Computed values

Na2Ti2As2O (space group I4/mmm) by B3LYP => atomic volume 18.4 Å^3/atom
Pb5Ge3O11 (space group P3) by DFT-LDA => calculated smallest direct band-gap energy Eg,dir 2.36 eV; vs experimental value: band gap = 3.2 eV (single crystal, approximate)
demicheleite-(I) (BiSI) (space group Pnma), on the r2SCAN+rVV10 structure by G0W0 from r2SCAN, plus r2SCAN's shift by spin-orbit coupling => calculated smallest direct band-gap energy Eg,dir 1.93 eV; vs experimental value: smallest direct gap = 1.63 eV (room-temperature photoluminescence peak)
marcasite-type CrSb2 by RPBE => atomic volume 23.8 Å^3/atom; vs experimental value: volume = 22.59 Å³/atom (diffraction)